Q: What does r2SCAN+U give for CoCsO2 in P-1, #2?
A: The maximum on-site magnetic moment is 2.71 Bohr magnetons, the magnetic polarization J is 0.00 T and the energy gain of the FM state over the most stable alternative spin configuration is -238.4 meV per magnetic atom.
Experimentally, CoCsO2 (Cmce) has an ordered moment of 2.628 μB (for Co, 300 K, neutron powder diffraction).

Task: estimate the HSE result for AgBaO6RuTi in F-43m, #216.
Answer: maximum on-site magnetic moment 1.53 Bohr magnetons, magnetic polarization J 0.00 T and energy gain of the FM state over the most stable alternative spin configuration -89 meV per magnetic atom

Q: What does r²SCAN give for Heusler Co2NbAl in Fm-3m?
A: The maximum on-site magnetic moment is 1.20 Bohr magnetons, the magnetic polarization J is 0.45 T, the unsigned degree of spin polarisation at EF is 100 % and the energy gain of the FM state over the most stable alternative spin configuration is 125 meV per magnetic atom.
In experiments on it, the ordered moment is 0.67 μB (for Co) and the saturation moment per atom is 0.3375 μB.

Q: What does r²SCAN give for Ba2O6TiW in Fm-3m, #225?
A: The maximum on-site magnetic moment is 0.12 Bohr magnetons, the magnetic polarization J is 0.04 T and the unsigned degree of spin polarisation at EF is 10 %.

Task: estimate the GGA-PBE result for CaFe2Ge2 in C2/m, #12.
Answer: maximum on-site magnetic moment 1.81 Bohr magnetons, magnetic polarization J 0.00 T, unsigned degree of spin polarisation at EF 0.0 % and energy gain of the FM state over the most stable alternative spin configuration -14 meV per magnetic atom

Task: estimate the r2SCAN+rVV10 result for ClCoLiSe in P4/nmm, #129.
Answer: maximum on-site magnetic moment 1.50 Bohr magnetons, magnetic polarization J 0.00 T, unsigned degree of spin polarisation at EF 0.0 % and energy gain of the FM state over the most stable alternative spin configuration -26.8 meV per magnetic atom

Q: What does r2SCANh give for AgF3 in R-3c, #167?
A: The maximum on-site magnetic moment is 0.87 Bohr magnetons and the magnetic polarization J is 0.00 T.

Task: estimate the PBE+U result for gamma-Fe2SiO4 in Fd-3m.
Answer: maximum on-site magnetic moment 3.46 Bohr magnetons, magnetic polarization J 0.00 T and energy gain of the FM state over the most stable alternative spin configuration -17 meV per magnetic atom
Experimentally, Fe2SiO4 (olivine, Pnma) has an ordered moment of 3.9 μB (for Fe, Fe II site, neutron diffraction).

Q: What does r²SCAN give for Fe2Ni3O8Si in R-3m, #166?
A: The maximum on-site magnetic moment is 3.53 Bohr magnetons, the magnetic polarization J is 0.34 T and the energy gain of the FM state over the most stable alternative spin configuration is -194 meV per magnetic atom.

Q: What does r2SCAN+U give for CaNi(SeO3)2 in P21/c (remark: the magnetic order is undecided)?
A: The maximum on-site magnetic moment is 1.73 Bohr magnetons, the magnetic polarization J is 0.19 T and the energy gain of the FM state over the most stable alternative spin configuration is 0.5 meV per magnetic atom.

Task: estimate the r²SCAN result for Tl3Co4F13 in I4/mmm.
Answer: maximum on-site magnetic moment 2.85 Bohr magnetons, magnetic polarization J 0.00 T and energy gain of the FM state over the most stable alternative spin configuration -96 meV per magnetic atom

Q: What does r²SCAN give for Cr5RbSe8 in P2/m, #10 (remark: the magnetic order is undecided)?
A: The maximum on-site magnetic moment is 3.00 Bohr magnetons, the magnetic polarization J is 0.53 T and the energy gain of the FM state over the most stable alternative spin configuration is 0.0 meV per magnetic atom.

Q: What does r2SCAN+U give for CoF6K2Pd in P4/mmm, #123?
A: The maximum on-site magnetic moment is 2.59 Bohr magnetons, the magnetic polarization J is 0.00 T and the energy gain of the FM state over the most stable alternative spin configuration is -211 meV per magnetic atom.

Q: What does r²SCAN give for F2SV2 in R3m, #160?
A: The maximum on-site magnetic moment is 2.18 Bohr magnetons, the magnetic polarization J is 0.00 T and the energy gain of the FM state over the most stable alternative spin configuration is -152 meV per magnetic atom.

Q: What does r2SCAN+U give for Ni9O10 in P-1, #2?
A: The maximum on-site magnetic moment is 1.66 Bohr magnetons, the magnetic polarization J is 0.00 T and the energy gain of the FM state over the most stable alternative spin configuration is -68 meV per magnetic atom.

Q: What does r²SCAN give for Cu2MoO5 in Cm, #8?
A: The maximum on-site magnetic moment is 0.60 Bohr magnetons and the magnetic polarization J is 0.00 T.

Q: What does r²SCAN give for B2Ir8Lu5Os3 in P3m1, #156 (remark: the magnetic order is undecided)?
A: The maximum on-site magnetic moment is 0.21 Bohr magnetons, the magnetic polarization J is 0.00 T, the unsigned degree of spin polarisation at EF is 0.0 % and the energy gain of the FM state over the most stable alternative spin configuration is 0.0 meV per magnetic atom.

Task: estimate the r2SCAN+U result for NaFe(SeO4)2 in C2/m.
Answer: maximum on-site magnetic moment 4.02 Bohr magnetons, magnetic polarization J 0.00 T and energy gain of the FM state over the most stable alternative spin configuration -8 meV per magnetic atom

Q: What does r2SCAN+rVV10 give for Cl6CuFe in R3, #146?
A: The maximum on-site magnetic moment is 3.95 Bohr magnetons, the magnetic polarization J is 0.00 T and the energy gain of the FM state over the most stable alternative spin configuration is -5 meV per magnetic atom.

Task: estimate the r²SCAN result for VRu2Pd in P63/mmc (remark: the magnetic order is undecided).
Answer: maximum on-site magnetic moment 0.82 Bohr magnetons, magnetic polarization J 0.07 T, unsigned degree of spin polarisation at EF 26 % and energy gain of the FM state over the most stable alternative spin configuration 0.0 meV per magnetic atom

Q: What does r²SCAN give for LiNi3O4 in Immm, #71?
A: The maximum on-site magnetic moment is 1.59 Bohr magnetons, the magnetic polarization J is 0.17 T, the unsigned degree of spin polarisation at EF is 100 % and the energy gain of the FM state over the most stable alternative spin configuration is -89 meV per magnetic atom.

Q: What does r²SCAN give for EuPt2 in Fd-3m, #227?
A: The maximum on-site magnetic moment is 6.82 Bohr magnetons, the magnetic polarization J is 1.41 T, the unsigned degree of spin polarisation at EF is 37 % and the energy gain of the FM state over the most stable alternative spin configuration is 29 meV per magnetic atom.
Measurements on it find an ordered moment of 7 μB (single crystal, for Eu, magnetization) and a net moment of 2.33 μB/atom (by magnetisation measurements, on a single crystal).

Task: estimate the r2SCAN+U result for spinel GeNi2O4.
Answer: maximum on-site magnetic moment 1.70 Bohr magnetons, magnetic polarization J 0.00 T and energy gain of the FM state over the most stable alternative spin configuration -3 meV per magnetic atom
Measurements on it find an ordered moment of 2.2 μB (cubic, for Ni, 4.2 K).

Task: estimate the r2SCAN+U result for AgVF7 in Imma.
Answer: maximum on-site magnetic moment 0.46 Bohr magnetons, magnetic polarization J 0.00 T and energy gain of the FM state over the most stable alternative spin configuration -72.6 meV per magnetic atom